DFT results

Crystal  Space group  System  Method  Remark  Result  lab value
Al$_3$TiN$_4$ (100)  I4/mmm  film thickness 4.1 Å  PBEsol  -  specific surface energy 1.55 J/m^2  -
RuLi$_4$H$_6$  R$\bar{3}$c  neutral Li vacancy (6-fold site), 44-atom supercell, referenced to the pure elements  PBEsol  -  E$_{form}$ 2.79 eV  -
RbClF (100)  I4/mmm  film thickness 7.9 Å  r2SCAN  -  ionization energy 5.32 eV  -
SnHgAs$_2$  I$\bar{4}$2d  substitutional Sb impurity at the Sn site, on 1 of 8 sublattice sites  HSE06  -  calculated E$_{LUMO}$ − E$_{HOMO}$ 0.000 eV  -
Y$_2$Ge$_3$ (001)  Immm  film thickness 12.5 Å  PBEsol  -  N(E) within ~0.2 eV of E$_F$ 0.625 states/eV per atom  -
TiWO3  C2/m  (001) surface, 13.3 Å film  PBEsol  -  calculated E$_g$ 0.00 eV  -
Cd$_3$S$_2$Te (10$\bar{1}$0)  P6$_3$mc  film thickness 7.4 Å  r2SCAN  -  ionization energy 5.39 eV  -
SrIn$_2$O$_4$ (strontium indate)  Fd$\bar{3}$m  substitutional N impurity at the O site, on 1 of 16 sublattice sites  PBEsol  doubtful  calculated max. energy gap near E$_F$ 0.827 eV  undoped SrIn2O4 (tunnel structure, Pnma): band gap 3.6 eV
NiPt$_6$Fe$_5$  Cmmm  neutral antisite Fe on the Pt sublattice (next to 6 Fe, 2 Ni and 4 Pt), 36 atoms/cell  optB88-vdW  -  N(E) within ~0.4 eV of E$_F$ 0.869 states/eV per atom; spin polarization near E$_F$ -49.99 %; cell spin magnetic moment 56.56 Bohr magnetons; maximum site-projected spin moment 3.052 Bohr magnetons  -
PtTe  R$\bar{3}$m  substitutional Re impurity at the Pt site, on 1 of 14 sublattice sites  PET-OMat-S (machine-learned potential)  doubtful: it includes the strain energy of another functional's geometry  energy of substitution 2.12 eV  -
Li$_6$NCl$_3$ (11$\bar{2}$0)  P$\bar{3}$m1  film thickness 3.6 Å  HSE06  -  ⟨d$_{NN}$⟩ 2.091 Å; film thickness measured between the outermost atomic centers 2.104 Å; minimum atomic pair distance r$_{min}$ 1.869 Å  -
AuNiTi$_2$  P4mm  -  PBEsol  -  lowest zone-centre optic mode frequency (negative when imaginary) 129.4 cm-1  -
SnNaF$_2$Br (010)  P2$_1$/m  film thickness 8.1 Å  HSE06  doubtful: it includes the strain energy of another functional's geometry  specific surface energy 0.15 J/m^2  -
Cu$_3$Ag$_2$Co$_3$  Cm  neutral antisite Cu on the Co sublattice (next to 2 Ag, 4 Co and 6 Cu), 24 atoms/cell  HISS  -  N(E) within ~0.4 eV of E$_F$ 0.226 states/eV per atom; spin polarization near E$_F$ -12.41 %; cell spin magnetic moment 15.38 Bohr magnetons; maximum site-projected spin moment 2.004 Bohr magnetons  -
Ga$_6$AuCa  P4/mmm  substitutional Cu impurity at the Au site, on 1 of 4 sublattice sites  r²SCAN+SOC  -  N(E) within ~0.4 eV of E$_F$ 0.262 states/eV per atom  -
ScYRb$_2$S$_4$  -  (11$\bar{2}$0)-oriented film, ≈8 Å thick, Rb → Na substitution at the outermost Rb sites  PBEsol  -  EA 2.13 eV  -
Cu$_3$NiCo$_2$  P3m1  -  vdW-DF-cx  doubtful: the cells may be in different spin or electronic states, so their differences needn't come from the stated change  spin polarization near E$_F$ -47.44 %  -
Na$_2$GeS$_3$  P2$_1$/c  -  OFR2  -  calculated max. energy gap near E$_F$ 2.701 eV; calculated E$_{LUMO}$ − E$_{HOMO}$ 2.701 eV  -
Rh$_{12}$Nb$_3$Hf  Im$\bar{3}$m  -  TM  doubtful: it includes the strain energy of another functional's geometry  E$_{form}$ -0.60 eV/atom  -
Mn$_2$GeS$_4$  Fd$\bar{3}$m  neutral antisite Ge on the Mn sublattice, 28 atoms/cell  PBEsol  -  N(E) within ~0.4 eV of E$_F$ 0.670 states/eV per atom; spin polarization near E$_F$ -41.43 %; cell spin magnetic moment 11.56 Bohr magnetons; maximum site-projected spin moment 1.930 Bohr magnetons  -
beta-gadolinium molybdate  P$\bar{4}$2$_1$m  substitutional S impurity at the O site (site 3 of 4), on 1 of 24 sublattice sites  PBEsol  -  lattice constant a 7.438 Å; lattice parameter c 10.54 Å; average distance from the dopant atom to the nearest neighboring atom 2.171 Å; atomic volume change ΔΩ/Ω$_0$ -0.236 %  -
Sc3Zr3MnAs2  P31m  neutral Zr interstitial, 27-atom cell  PBEsol+DMFT  -  largest long-lived d-shell local moment in the paramagnetic state 0.434 Bohr magnetons; instantaneous d-shell moment (maximum over sites) 2.056 Bohr magnetons  -
MgSiPAs  I2$_1$2$_1$2$_1$  -  PBEsol  doubtful  average ε$_∞$ 9.550; mean long-wavelength refractive index 3.090  -
NiSe2V2O10  P-1  neutral V vacancy, 30-atom cell  PBEsol  -  cell spin magnetic moment 3 Bohr magnetons; maximum site-projected spin moment 1.101 Bohr magnetons  -
Ti3IrRh2  P4/mmm  Mg substituting for Ti (next to 4 Ir, 4 Rh and 4 Ti), 1 in 12  HSE06  -  N(E) within ~0.4 eV of E$_F$ 0.604 states/eV per atom  -
MgKRbH$_4$ (100)  I4mm  film thickness 4.1 Å  HSE06  -  calculated E$_g$ 3.52 eV  -
beta-indium monoselenide  -  -  r²SCAN+D3(BJ)  -  lattice constant a 4.021 Å; lattice parameter c 17.04 Å  a = 4.005, c = 16.66 Å (beta polytype, hexagonal, single crystal, X-ray diffraction)
ScInMnSe3  Cmcm  (110) surface, 11.1 Å film  PBEsol  not the ground state  work function φ 4.65 eV  -
Bi$_3$Co$_2$MnS$_6$  C2/m  -  HISS  -  net magnetization 0.35 Bohr magnetons per atom  -
AgTi$_2$  I4/mmm  substitutional Ir impurity at the Ti site, on 1 of 18 sublattice sites  HSE06  doubtful: this method may have relaxed the cell to another structure than the given one  N(E) within ~0.4 eV of E$_F$ 0.533 states/eV per atom  -
NiHf$_2$Si$_3$  Fmmm  neutral antisite Si on the Ni sublattice, 36 atoms/cell  r2SCAN  -  average outward movement of the atoms coordinating the defect site 0.118 Å; maximum displacement of a host atom from its unrelaxed position 0.120 Å  -
Al$_2$WTi$_3$C$_2$  P3m1  -  r2SCAN  -  E$_{form}$ -0.69 eV/atom  -